| compound | space group | case | functional | remark | result | experiment |
|---|---|---|---|---|---|---|
| Ba3 Bi2 O8 | R-3m, rhombohedral | - | r2SCAN | - | average volume per atom 18.6 A^3/atom | - |
| Al3 Ga1 Mn1 | R-3m, rhombohedral | - | r2SCAN | - | heat of formation -0.05 eV per atom | - |
| SrMg3GeN4 | Cm | (40-3) surface | r2SCAN | may be polar | specific surface energy 1.43 J m⁻² | - |
| scheelite-type CaMoO4 | I41/a | - | r2SCAN+U | - | heat of formation -2.66 eV per atom | formation enthalpy -369.5 kcal/mol, or -2.671 eV/atom (298 K) |
| Ba1 La2 N6 Ta2 | I4/mmm, tetragonal | - | r2SCAN | - | heat of formation -1.49 eV per atom | - |
| Li2 Si1 Te4 Zn1 | I-4, tetragonal | - | r2SCAN+rVV10 | - | heat of formation -0.61 eV per atom | - |
| ilmenite-type cobalt titanate | - | - | r2SCAN | - | maximum atomic magnetic moment μ_max 2.52 μB; saturation magnetization 0.00 T; energy advantage of parallel spin alignment over the best alternative arrangement -5 meV per magnetic atom | ordered moment 3.08 μB (for Co, at 1.5 K, by neutron diffraction, on a powder) |
| Sr1 Te4 Y2 | P2/m, monoclinic | - | r2SCAN+rVV10 | - | mass per unit volume 5.06 g/cm³; E_hull (compound itself excluded from the hull) 17 meV atom⁻¹; atomization energy per atom 4.72 eV per atom | - |
| Cu2 Hg1 S3 Se1 Si1(001) surface | Cm, monoclinic | - | r2SCAN | may be polar | specific surface energy 0.86 J m⁻² | - |
| B2 Ta1 W1 | Amm2, orthorhombic | - | r2SCAN | - | net spin moment 0.00 μB/atom | - |
| Ni2In-type Zr2Al | - | - | r2SCAN | - | average volume per atom 20.6 A^3/atom | - |
| B2 O4 V1 | Pbcn, orthorhombic | - | r2SCAN+U | - | maximum atomic magnetic moment μ_max 2.27 μB; saturation magnetization 0.00 T; energy advantage of parallel spin alignment over the best alternative arrangement -7 meV per magnetic atom | - |
| spinel magnesium thiochromite | - | - | r2SCAN+rVV10 | - | mass per unit volume 3.26 g/cm³; E_hull (compound itself excluded from the hull) -11 meV atom⁻¹; atomization energy per atom 4.34 eV per atom | - |
| Cd2 Se3 Zn1 | Imm2, orthorhombic | - | derived from the RPA on the volume (on r2SCAN's orbitals) | - | theoretical density from the RPA equilibrium volume 5.53 g/cm³ | - |
| Sc3In5 | Cmmm | - | r2SCAN | - | average volume per atom 22.5 A^3/atom | - |
| Sb2TeBr | R-3m | - | r2SCAN+rVV10 | - | calculated band gap 0.17 eV | - |
| Fe1 Ge3 Sc3 | C2/m, monoclinic | - | r2SCAN+DMFT at 600 K with a fixed double counting, paramagnetic | - | PM-state E_gap (DMFT) 0.0 eV; ratio of the DMFT effective mass to the band mass 1.30; Sommerfeld parameter γ per f.u. in dynamical mean-field theory (DMFT) 10.5 mJ/(mol K²); maximum instantaneous local moment along a single axis (DMFT) 1.87 μB; largest dynamically screened local magnetic moment along a single axis in the paramagnetic phase (DMFT) 0.55 μB | - |
| Cu3 Mo2 O9 | P2_1/m, monoclinic | double counting: following, bands: r2scan, kelvin: 600 | r2SCAN+DMFT at 600 K, paramagnetic | - | long-time local moment from DMFT 0.86 μB; instantaneous local moment from dynamical mean-field theory 0.947 μB | - |
| Ti2Ta3B6 | Cmmm | - | r2SCAN | - | bulk modulus B 276 GPa | - |
| Se6 Sn5 | C2/m, monoclinic | - | G₀W₀@HSE06 with spin-orbit coupling | - | signed inversion gap at the G0W0 level (negative when bands are inverted) 0.12 eV; energy margin of the class assignment at the G0W0 level 0.12 eV | - |
| Fe2 Ni7 | P-31m, trigonal | - | r2SCAN with spin-orbit coupling, self-consistent | - | self-consistent r2SCAN magnetocrystalline anisotropy constant K 0.59 MJ/m³; E_MCA per magnetic atom (self-consistent r2SCAN+SOC) 0.040 meV | - |
| S1 Se1 Zr1 | P3m1, trigonal | - | r2SCAN+rVV10 | - | heat of formation -1.68 eV per atom | - |
| N2 Pr1 Ti1 | Pmmn, orthorhombic | - | r2SCAN | - | heat of formation -1.68 eV per atom | - |
| Ca1 O4 Ti2(130) surface | Cmcm, orthorhombic | - | r2SCAN | - | specific surface energy 1.03 J m⁻² | - |